* zinc-blende GeSi, (110) facet, 15.8 Å slab, dangling bonds saturated with H: DFT-LDA (remark: doubtful: it includes the strain energy of another functional's geometry) excess energy per unit surface area vs. the bulk and free H₂ molecules 0.204 J/m2
* rhombohedral CoMoNiSi₃ (R3m), Fe_Co defect, doped with 25% iron: LAK (remark: doubtful: the average over energy may be far from the value at the Fermi level itself, and can even change the other way) DOS near EF (about ±0.4 eV) 0.470 states/eV per atom
* AuCuSn2 (Pnnm), (001) surface, 4.4 Å film: DFT (PBE) surface energy 0.65 J/m2
* tetragonal CaGe₂Pd₂ (I4/mmm): r2SCAN meta-GGA unit-cell edge length a 4.297 Å, lattice constant c 10.17 Å [expt.: a = 4.322, c = 9.967 Å (ThCr2Si2-type tetragonal, 300 K, powder XRD)]
* 4H-PbI2 (P63mc), In substituting for Pb, 1 in 8: PBE+D3(BJ) substitutional energy 0.85 eV
* monoclinic LaNbO₄, neutral Cuᵢ defect, 24 atoms per supercell: DFT (PBEsol) maximum change in position of a host atom 0.172 Å
* HfZrTiSe6, neutral Hf vacancy in a sheet, 36-atom cell: revPBE workfunction 5.81 eV
* zircon-type O₄SiZr, neutral Si_Zr defect, relative to the pure elements, supercell of 36 atoms: PET-OMat-S (machine-learned potential) E_form 6.58 eV
* orthorhombic SeTi (Pnma), (100) facet, 12.8 Å thick layer: DFT (PBE) (remark: doubtful: it includes the strain energy of another functional's geometry) surface energy 1.48 J/m2
* tetragonal HfO₄Zr (P4̄m2), F_O defect (next to 2 Zr), doped with 25% fluorine: r2SCAN meta-GGA largest on-site spin moment 0.598 μ_B
* CdCl2 (R-3m), sheet, 3 layers: rev-vdW-DF2 ionization potential 8.10 eV
* cubic AlMn₃ (Fm3̄m): DFT (PBE) (remark: not the ground state; doubtful: the run may have ended in a false, metastable or unconverged electronic or spin state) DOS near EF (about ±0.2 eV) 1.344 states/eV per atom, average Fermi velocity 1.505 10⁵ m/s, spin polarisation of the electronic states near the Fermi level 19.06 %, largest on-site spin moment 1.052 μ_B
* orthorhombic S₃Sb₂ (Pnma), 2D sheet, 1 ML: PBE+D3 cleaving energy 0.49 J/m2
* orthorhombic CrO₄V (Cmcm), Mo_V defect, doped with 25% molybdenum: PBE0 (remark: doubtful: the moment doesn't fit the electron count, so bands are partly filled on this k-mesh) calculated largest spacing between adjacent energy levels near the Fermi level 2.741 eV, calculated gap between the highest occupied and lowest unoccupied levels 0.000 eV, net spin magnetisation per cell 12.75 μ_B, largest on-site spin moment 2.998 μ_B [expt.: CrO4V (Cmcm): optical gap 2.62 eV (from a Tauc plot for direct transitions, at room temperature, by optical absorption, on a pressed polycrystalline pellet)]
* triclinic Al₂As₄Ga₃InP₂ (P1), neutral Vac_Al defect (site 3 of 4), 24 atoms per supercell: r2SCAN meta-GGA (remark: doubtful: the moment doesn't fit the electron count, so bands are partly filled on this k-mesh) calculated largest spacing between adjacent energy levels near the Fermi level 1.295 eV, calculated gap between the highest occupied and lowest unoccupied levels 0.000 eV
* Ni2B (I4/mcm), (101) surface, 6.4 Å film: DFT (PBEsol) mean nearest-neighbour distance 2.019 Å, separation of the film's two opposite outermost atomic planes 5.166 Å, separation of the closest pair of atoms 1.973 Å
* monoclinic C₃Si₇ (Cm), neutral Vac_Si defect (site 7 of 7), 30 atoms per supercell: LAK DOS near EF (about ±0.4 eV) 0.142 states/eV per atom
* vacancy-ordered double perovskite Br₆Cs₂Pt, (110) facet, 3.8 Å thick layer: PET-OMat-S (machine-learned potential) surface energy 0.08 J/m2
* monoclinic CdCu₃Mg₂O₆ (Cm): MACE-MPA-0 (machine-learned potential) formation energy -1.34 eV/atom
* rhombohedral CdHgSTe (R3m), (112̄0) facet, 4.5 Å thick layer: DFT (PBE) mean nearest-neighbour distance 2.572 Å, separation of the film's two opposite outermost atomic planes 3.061 Å, separation of the closest pair of atoms 2.495 Å
* orthorhombic Al₆Co (Immm), (010) facet, 3.8 Å thick layer: r2SCAN meta-GGA (remark: doubtful: it includes the strain energy of another functional's geometry) surface energy 1.22 J/m2
* rhombohedral LiNaNb₂O₆ (R3): GW (G0W0 from PBE) calculated band gap 4.64 eV
* trigonal C₄Si₃Sn (P3m1), (112̄0) facet, 8.0 Å thick layer: DFT (PBEsol) electron affinity χ 4.56 eV
* tetragonal Ga₃PSb₂ (I4̄m2), (100) facet, 4.2 Å thick layer: DFT (PBE) electron affinity χ 4.11 eV
* triclinic Al₂GaInSe₆ (P1): HSE06 hybrid DFT calculated largest spacing between adjacent energy levels near the Fermi level 1.800 eV, calculated gap between the highest occupied and lowest unoccupied levels 1.800 eV
* monoclinic Cd₂HgMg₂Te₈Zn₃ (Cm): r2SCAN meta-GGA hole eff. mass (directional harmonic avg.) 0.265 m0, enthalpy of mixing ΔH_mix from the Pmm2 end members MgCdHg₂Te₄ and MgCdZn₂Te₄ 1.292 meV per atom
* tetragonal NbTaTe₈ (P422): DFT (PBE) (remark: doubtful) elastic constant C44 12.90 GPa, ν_VRH 0.251, polycrystalline longitudinal sound velocity 2.884 km/s, polycrystalline shear wave velocity 1.664 km/s, θD from the mean sound velocity 175.9 K
* NaCl-type BrTl, (001) facet, 13.5 Å thick layer: SevenNet-l3i5 (machine-learned potential) surface energy 0.06 J/m2
* orthorhombic CuNiZn₂ (Pmmm), Fe_Ni defect, -2.4% biaxial strain in the (010) plane ({001} in the parent tetragonal cell), 1/8 doping: SevenNet-0 (machine-learned potential) substitutional energy 0.75 eV
* InGaSe2 (C2/m), sheet, 4 layers: r2SCAN+D3(BJ) calculated minimum direct band gap 1.223 eV
* Fe, (001) film, about 13 Å thick, with Mo for the outermost Fe: DFT (PBEsol) mean nearest-neighbour distance 2.443 Å, thickness between the outermost atoms 11.53 Å, dNN between a substituted site and the rest of the film 2.504 Å
* tetragonal HfSiTe (P4/nmm): r2SCAN meta-GGA DOS near EF (about ±0.2 eV) 0.229 states/eV per atom